DFT results

* LiNbRhGa (F-43m): HSE electron effective mass 0.30 m_e
* Nb2CSi (P63/mmc): HSE bulk modulus 228 GPa
* ScTe (P6<sub>3</sub>/mmc), biaxial ε<sub>∥</sub> = +1.6%, (0001) plane: HSE density of states within about 0.2 eV of the Fermi level 0.434 states/eV per atom, energy relative to the unstrained cell 3.277 meV/atom, mean in-plane stress, positive in tension 1.304 GPa
* ordered KSe<sub>0.5</sub>S<sub>0.5</sub> (P6<sub>3</sub>mc): AM05 hole mass (harmonic mean over directions) 1.047 m_e, energy of mixing from KS and KSe in the P63/mmc structure 10.13 meV/atom
* ordered Cs<sub>0.5</sub>Rb<sub>0.5</sub>TlHgS<sub>2</sub> (P2), ε<sub>biax</sub> = +1% in the (001) plane, all other strains zero: r²SCAN (remark: without LO-TO splitting) highest zone-center phonon 354 cm-1
* 2H-SiC, input structure: wurtzite (B4): GGA-PBEsol volume 10 Å³/atom [expt.: volume 10.34 Å³/atom (diffraction)]
* Li<sub>2</sub>CaZnSb<sub>2</sub> (P-4m2): r²SCAN volume 26 Å³/atom
* CdLa<sub>3</sub>Y<sub>2</sub> (P4/mmm): SevenNet-0 (machine-learned potential) lowest optical phonon at the zone centre (negative if imaginary) 22.03 cm⁻¹
* ZnSe: LDA (remark: doubtful) static dielectric constant 10 [expt.: static permittivity 9.2 (300 K)]
* MgIn<sub>2</sub>Se<sub>4</sub> (I-42m), biaxial ε<sub>∥</sub> = +1.6%, (110) plane: WC computed band gap 0.9 eV
* ZnBiI (Cmcm): LDA volume 34 Å³/atom
* In2TeS4 (C2/m), -0.75% biaxial strain in the (001) plane: rVV10 (remark: without LO-TO splitting) highest zone-center phonon 327 cm-1
* RhPt<sub>2</sub>Sn (P4/mmm): MACE-MPA-0 (machine-learned potential) volume 16 Å³/atom
* β-SnTe: r²SCAN volume 32 Å³/atom [expt.: volume 31.45 Å³/atom (diffraction)]
* Mg2Ga2PN (Imma): GGA-PBEsol density of states within about 0.4 eV of the Fermi level 0.237 states/eV per atom, highest zone-centre vibration of the computed cell 684.6 cm⁻¹
* ScAu2Cd (Fm-3m), on the lattice of CeAu2Cd: HSE computed band gap 0.0 eV
* CeCuGe (P6<sub>3</sub>/mmc), biaxial ε<sub>∥</sub> = -0.8%, (0001) plane: HSE magnetic moment 0.3 μB/atom [expt.: unstrained CeCuGe (P63/mmc): saturation moment per atom 0.4 μB (powder, 4.2 K, magnetization to 35 T extrapolated to zero field)]
* CdPb<sub>5</sub>Se<sub>6</sub> (C2/m): PBE0 computed band gap 1.7 eV
* Hf2Mn3Fe (R-3m), +2% uniaxial strain along [0001], other dimensions held: vdW-DF-cx magnetic moment 0.5 μB/atom
* ordered Cd<sub>0.5</sub>Hg<sub>0.5</sub>PbS<sub>1.5</sub>Se<sub>0.5</sub> (Pm): HSE volume 31 Å³/atom
* LaGe2 (R-3m): HSE density of states within about 0.2 eV of the Fermi level 0.488 states/eV per atom, mean Fermi velocity 5.527 10⁵ m/s
* Ca5S4Se (C2/m): r2SCAN+rVV10 (remark: doubtful: it includes the strain energy of another functional's geometry) formation energy -2.5 eV/atom
* CoBi (P6<sub>3</sub>/mmc): GGA-PBEsol formation energy 0.2 eV/atom
* BeMg<sub>3</sub>SeTe<sub>3</sub> (P3m1): PET-MAD-S 1.6 (machine-learned potential) bulk modulus 41 GPa